DFT results

compound, symmetry, case, functional, remark, result, experiment
ordered Zr₀.₅Ti₀.₅Ge, "Pmma, No. 51", -, DFT-PBE, -, average volume per atom 18 Å3/atom, -
1T-WS₂, -, -, r2SCAN+rVV10, doubtful: it includes the strain energy of another functional's geometry, E_form -0.6 eV atom⁻¹, "WS2 (hexagonal, P63/mmc): formation enthalpy -259.4 kJ/mol (298 K)"
ordered Hf₀.₅Zr₀.₅N, "P4/mmm, No. 123", -, DFT (LDA), doubtful: it includes the strain energy of another functional's geometry, E_form -2.2 eV atom⁻¹, -
InGaO3, Cm, +2% uniaxial strain along [010], DFT-PBEsol, -, a 12.12 Å; b 3.240 Å; unit-cell parameter c 6.401 Å; density 6.399 g/cm^3; average distance from each atom to its closest neighbor 1.958 Å; shortest bond length from Ga to its first coordination sphere 1.885 Å, -
Mg16La6CrCd6, Fm-3m, -, DFT-PBE, -, a 14.33 Å, -
α-CsPbI₃, "Pm3̄m, No. 221", -, DFT-PBE, -, direction-averaged hole mass mh (harmonic mean) 0.157 m0, -
ZrSi3Ge4, Cm, -, DFT-r2SCAN, -, density 5.168 g/cm^3; average distance from each atom to its closest neighbor 2.448 Å; a 13.82 Å; b 3.853 Å; unit-cell parameter c 5.623 Å; β (conventional cell) 90.11 °, -
ordered Ta₀.₅Nb₀.₅W, "F4̄3m, No. 216", -, SevenNet-0 (machine-learned potential), -, E_form -0.2 eV atom⁻¹, -
Fe₄Co₃Pt, "Cmmm, No. 65", -1% strain applied along the [010] axis, EAM (force field), -, average volume per atom 11 Å3/atom, -
C3Si2, R3m, -, HSEsol, -, "calculated direct gap Eg,dir 2.793 eV", -
AlBN₂, "Pm, No. 6", (001) in-plane biaxial strain of +2.4%, rev-vdW-DF2, -, average volume per atom 10 Å3/atom, -
AlGa₂P₃, "Imm2, No. 44", 8 GPa, HSE06@PBE, -, calculated VBM–CBM gap 2.1 eV, -
LiNbO₃, "R3m, No. 160", -, GW (G0W0@PBE), "doubtful: differences from other cells or methods may come from unequal k-meshes, smearings or other settings", "calculated direct gap Eg,dir 5.361 eV", "LiNbO3 (R3c): smallest direct gap 4.3 eV (single crystal, 298 K, direct transition)"
PtPdFe2, P4mm, -, WC, -, DOS within ~0.2 eV of EF 0.765 states/eV per atom; mean magnitude of the group velocity on the Fermi surface 3.600 10⁵ m/s; spin polarisation near the Fermi level -47.65 %; maximum atom-resolved spin moment 2.864 Bohr magnetons, -
GaP, R-3m, -, PET-MAD-S 1.6 (machine-learned potential), -, E_form -0.4 eV atom⁻¹, "GaP (F-43m): formation enthalpy -101 kJ/mol, or -0.523 eV/atom"
BP, "P6₃/mmc, No. 194", -, rev-vdW-DF2, without LO-TO splitting, highest phonon wavenumber at q = 0 (without LO–TO splitting) 961 cm^-1, "BP (zinc blende, F-43m): highest zone-centre phonon 794 cm⁻¹ (300 K, Raman scattering)"
TaSi2, I4/mmm, -, DFT-PBEsol, -, E_form -0.5 eV atom⁻¹, "TaSi2 (hexagonal, P6222): formation enthalpy -28.5 kcal/mol (298 K)"
ordered W₀.₅Mo₀.₅O₃, "P4cc, No. 103", (001) in-plane biaxial strain of -1.5%, PBE0@PBE, -, "calculated direct gap Eg,dir 3.223 eV", -
Y₃Sc₂AlN₆, "Cm, No. 8", -, DFT-PBEsol, -, E_form -1.7 eV atom⁻¹, -
Fe₇Co, "Im3̄m, No. 229", (001) in-plane biaxial strain of +1%, DFT-r2SCAN, -, average volume per atom 12 Å3/atom, -
AuAg₂In₂, "Aea2, No. 41", 8 GPa, PET-OMAD-S (machine-learned potential), -, average volume per atom 19 Å3/atom, -
RhHgPb4, I422, -, SevenNet-0 (machine-learned potential), -, E_form 0.0 eV atom⁻¹, -
GaAlO₃, "R3, No. 146", (0001) in-plane biaxial strain of +2%, DFT-PBEsol, -, electron band mass 0.31 m0, -
WMo₂N₃, "P3̄m1, No. 164", "-3% strain along [11̄00], no Poisson relaxation", DFT-PBEsol, -, average distance from each atom to its closest neighbor 2.140 Å; shortest bond length from N to its first coordination sphere 2.133 Å; longest N–neighbour distance in the first coordination sphere 2.159 Å, -
Fe₃RhN, "Pm3̄m, No. 221", (111) in-plane biaxial strain of -1.6%, DFT-r2SCAN, -, magnetic moment 1.9 μ_B/atom, unstrained Fe3RhN (Pm-3m): net moment 1.66 μB/atom (from the saturation magnetisation)
ordered Hf₀.₂₅Zr₀.₇₅O₂, "Cm, No. 8", -, MACE-MPA-0+D3(BJ) (machine-learned potential), -, E_form -3.5 eV atom⁻¹, -
CoNi₇Al₈, "Pmmm, No. 47", (001) in-plane biaxial strain of +1%, MACE-MPA-0 (machine-learned potential), -, "strain energy Es 1.321 meV/atom; average in-plane normal stress (+ tensile, − compressive) 1.785 GPa", -
CsSn2Cl5, I4/mcm, +2% biaxial strain in the (001) plane, PET-OMat-S (machine-learned potential), -, "strain energy Es 1.770 meV/atom; average in-plane normal stress (+ tensile, − compressive) 0.408 GPa", -
BeSe, "Fm3̄m, No. 225", -, DFT-PBE, doubtful: it includes the strain energy of another functional's geometry, E − EZB 546.6 meV/atom, -
SnSi₂O₆, "C222, No. 21", (100) in-plane biaxial strain of -1.5%, DFT-PBE, -, longest O–neighbour distance in the first coordination sphere 1.626 Å; out-of-plane strain normal to (100) 1.257 %, -
CaGa₄O₇, "C2/c, No. 15", (001) in-plane biaxial strain of -1%, DFT-PBE, -, average volume per atom 14 Å3/atom, unstrained CaGa4O7 (C2/c): volume 13.36 Å³/atom (diffraction)
GaAlNSb, Pmm2, -, DFT-PBEsol, -, E_form -0.2 eV atom⁻¹, -